DFT results

| Formula | Symmetry | Case | observed | Theory | Remark | Result |
|---|---|---|---|---|---|---|
| 4H-Ag | - | uniaxial strain ∥ [11-20]: +2.4% | - | GFN1-xTB (tight binding) | without LO-TO splitting | highest phonon wavenumber at q = 0 (without LO–TO splitting) 166 cm-1 |
| CsNaCdS2 | I-4m2 | - | - | PET-OMAD-S (machine-learned potential) | without LO-TO splitting | highest phonon wavenumber at q = 0 (without LO–TO splitting) 291 cm-1 |
| Si2Ge3C | Imm2 | +1% biaxial strain in the (001) plane | - | HSE06 | - | lowest ω_opt(Γ) (< 0 if imaginary) 107.7 cm-1 |
| BaNiCl6 | R-3m | - | - | r2SCANh | - | calculated E_g^dir 0.913 eV |
| Li2CdZnAs2 | R3m | constrained to the Li2CdZnP2 lattice | - | HSE06 | - | calculated band gap 1.46 eV |
| Ga4SSe3Te2 | R3m | - | - | HSE06+D3(BJ) | - | calculated band gap 0.00 eV |
| AgGaSe2 | P42/m | - | - | r2SCAN | doubtful: two programs disagree under PBEsol | mean distance between the silver site and the 2 closest atoms 2.493 angstrom |
| Ta2Nb2AsP3 | Pmm2 | - | - | r2SCAN+D3(BJ)-ATM+SOC | - | DOS within ~0.2 eV of E_F 0.099 states/eV per atom |
| NiAlP | F-43m | - | - | PBEsol | - | second-order elastic constant C44 76.26 GPa; Poisson's ratio (Voigt–Reuss–Hill average) 0.348; polycrystalline longitudinal sound velocity 6.643 km s⁻¹; isotropic aggregate V_S 3.207 km s⁻¹; θ_D from the mean sound velocity 452.6 K |
| ZnNi2Si2 | I4/mmm | - | - | r2SCAN | - | heat of formation -0.09 eV/atom |
| B-Ta2O5 | C2/c | - | Ta2O5 (Amm2): band gap 4.0 eV (powder, diffuse reflectance) | PBE0 | - | calculated band gap 5.50 eV |
| Cu3Ni3Sn2 | Fmmm | (100) plane strained biaxially by -3% | - | r2SCAN | - | volume 12.9 A^3/atom |